Pb3O4 [P42/mbc] by HSE06 => optical dielectric constant 4.94, n 2.22, birefringence 0.034, reflectance R (hν < E_g) 0.144, optical polarizability 17.8 Å³ per formula unit; vs experiment: refractive index 2.42 (at 671 nm, mineralogical index in lithium light), size of the birefringence 0.01 (tetragonal, at 589 nm)
IrP2O7 [P-1] by HSE06 => optical dielectric constant 3.57, n 1.89, birefringence 0.207, reflectance R (hν < E_g) 0.095, optical polarizability 13.9 Å³ per formula unit
elpasolite Rb2NaYF6 by r2SCAN (remark: has imaginary modes) => optical dielectric constant 2.06, n 1.43, birefringence 0.000, reflectance R (hν < E_g) 0.032, optical polarizability 10.7 Å³ per formula unit, maximum polar-mode LO frequency ω_LO 492 cm^-1
orthorhombic Ba4Se3S [#47] by r²SCAN and r²SCAN+rVV10 => optical dielectric constant 4.70, ionic permittivity 7.62, n 2.17, birefringence 0.001, reflectance R (hν < E_g) 0.136, optical polarizability 37.2 Å³ per formula unit
RbPaF6 [Cmme] by r²SCAN and r²SCAN+rVV10 (remark: has imaginary modes) => optical dielectric constant 2.17, n 1.47, birefringence 0.139, reflectance R (hν < E_g) 0.036, optical polarizability 9.85 Å³ per formula unit, maximum polar-mode LO frequency ω_LO 580 cm^-1
monoclinic TaWO5 [#15] by r²SCAN+U and HSE06 (remark: has imaginary modes) => optical dielectric constant 5.50, n 2.35, birefringence 0.331, reflectance R (hν < E_g) 0.162, optical polarizability 12.2 Å³ per formula unit, maximum polar-mode LO frequency ω_LO 994 cm^-1
orthorhombic Ca2SnO4 [#64] by r2SCAN (remark: has imaginary modes) => optical dielectric constant 3.61, n 1.90, birefringence 0.039, reflectance R (hν < E_g) 0.096, optical polarizability 10.5 Å³ per formula unit, maximum polar-mode LO frequency ω_LO 745 cm^-1
monoclinic Ba2CaB2S6 [#12] by r2SCAN => optical dielectric constant 4.52, ionic permittivity 7.21, n 2.13, birefringence 0.291, reflectance R (hν < E_g) 0.130, optical polarizability 34.3 Å³ per formula unit
tetragonal NiRh2O4 by HSE06 => optical dielectric constant 6.20, n 2.49, birefringence 0.004, reflectance R (hν < E_g) 0.182, optical polarizability 11.7 Å³ per formula unit
monoclinic Ni(SCN)2 [#12] by r²SCAN+rVV10 and HSE06 => optical dielectric constant 4.15, ionic permittivity 1.11, n 2.04, birefringence 0.576, reflectance R (hν < E_g) 0.117, optical polarizability 13.4 Å³ per formula unit
orthorhombic Ca2ZnO3 [#36] by r2SCAN => optical dielectric constant 3.41, ionic permittivity 6.12, n 1.85, birefringence 0.019, reflectance R (hν < E_g) 0.088, optical polarizability 9.35 Å³ per formula unit
tetragonal Y2MoSiO8 [#82] by r2SCAN => optical dielectric constant 4.30, ionic permittivity 11.2, n 2.07, birefringence 0.086, reflectance R (hν < E_g) 0.122, optical polarizability 17.4 Å³ per formula unit
orthorhombic La3AlSe6 [#36] by r²SCAN and r²SCAN+rVV10 => optical dielectric constant 6.31, ionic permittivity 6.69, n 2.51, birefringence 0.053, reflectance R (hν < E_g) 0.185, optical polarizability 44.5 Å³ per formula unit
monoclinic Mg3Se2S [#9] by HSE06 => optical dielectric constant 4.10, n 2.02, birefringence 0.001, reflectance R (hν < E_g) 0.115, optical polarizability 18.0 Å³ per formula unit
monoclinic TaVO5 [#14] by r2SCAN => optical dielectric constant 4.39, ionic permittivity 27.3, n 2.10, birefringence 0.037, reflectance R (hν < E_g) 0.125, optical polarizability 14.5 Å³ per formula unit
trigonal BaPdTeO6 [#149] by HSE06 => optical dielectric constant 4.09, n 2.02, birefringence 0.375, reflectance R (hν < E_g) 0.115, optical polarizability 16.7 Å³ per formula unit
Ruddlesden-Popper SrLa2Al2O7 [I4/mmm] by r2SCAN => optical dielectric constant 4.06, ionic permittivity 18.0, n 2.01, birefringence 0.000, reflectance R (hν < E_g) 0.113, optical polarizability 17.5 Å³ per formula unit
tetragonal SrSnTa2O7 [#119] by HSE06 => optical dielectric constant 4.66, n 2.16, birefringence 0.047, reflectance R (hν < E_g) 0.134, optical polarizability 21.4 Å³ per formula unit
monoclinic BiGa2AlO6 [#15] by r2SCAN (remark: has imaginary modes) => optical dielectric constant 3.85, ionic permittivity 19.6, n 1.96, birefringence 0.087, reflectance R (hν < E_g) 0.105, optical polarizability 15.7 Å³ per formula unit
Pb3Ti2O7 [I4/mmm] by HSE06 => optical dielectric constant 6.71, n 2.59, birefringence 0.045, reflectance R (hν < E_g) 0.196, optical polarizability 25.0 Å³ per formula unit
monoclinic SrTiGe2O7 [#5] by r2SCAN => optical dielectric constant 3.94, ionic permittivity 12.8, n 1.98, birefringence 0.049, reflectance R (hν < E_g) 0.109, optical polarizability 16.6 Å³ per formula unit
tetragonal BaYSe2F [#123] by HSE06 => optical dielectric constant 4.92, n 2.22, birefringence 0.299, reflectance R (hν < E_g) 0.143, optical polarizability 18.1 Å³ per formula unit
cubic Rb2NiF6 [#225] by r²SCAN+U => optical dielectric constant 2.24, ionic permittivity 2.33, n 1.50, birefringence 0.000, reflectance R (hν < E_g) 0.040, optical polarizability 10.4 Å³ per formula unit
stannite Ag2CdSnS4 by r²SCAN and r²SCAN+rVV10 => optical dielectric constant 6.94, ionic permittivity 2.88, n 2.63, birefringence 0.055, reflectance R (hν < E_g) 0.202, optical polarizability 30.7 Å³ per formula unit
Ca2InOsO6 [P21/c] by HSE06 => optical dielectric constant 4.63, n 2.15, birefringence 0.043, reflectance R (hν < E_g) 0.133, optical polarizability 16.0 Å³ per formula unit
rhombohedral CaZrO3 [#148] by HSE06 => optical dielectric constant 3.61, n 1.90, birefringence 0.116, reflectance R (hν < E_g) 0.097, optical polarizability 7.59 Å³ per formula unit; vs experiment: CaZrO3 (orthorhombic perovskite, Pnma): refractive index 2.06 (at 589 nm, greatest principal value)
delafossite PrCuO2 by HSE06 => optical dielectric constant 4.06, n 2.02, birefringence 0.132, reflectance R (hν < E_g) 0.114, optical polarizability 8.54 Å³ per formula unit
orthorhombic FeSbO4 [#65] by HSE06 => optical dielectric constant 4.66, n 2.16, birefringence 0.191, reflectance R (hν < E_g) 0.134, optical polarizability 8.75 Å³ per formula unit
monoclinic SiTe [#8] by HSE06 => optical dielectric constant 8.89, n 2.98, birefringence 0.528, reflectance R (hν < E_g) 0.248, optical polarizability 10.6 Å³ per formula unit
α-FeP4 [P21/c] by HSE06 => optical dielectric constant 13.3, n 3.65, birefringence 0.068, reflectance R (hν < E_g) 0.325, optical polarizability 13.8 Å³ per formula unit
rhombohedral Zn4SeS3 [#160] by HSE06 => optical dielectric constant 5.36, n 2.32, birefringence 0.006, reflectance R (hν < E_g) 0.158, optical polarizability 23.0 Å³ per formula unit
monoclinic PbTiO3 [#11] by HSE06 => optical dielectric constant 4.71, n 2.17, birefringence 0.115, reflectance R (hν < E_g) 0.136, optical polarizability 10.1 Å³ per formula unit; vs experiment: PbTiO3 (P4mm): electronic permittivity 7 (300 K), refractive index 2.668 (ceramic, at 633 nm, 300 K, ellipsometry)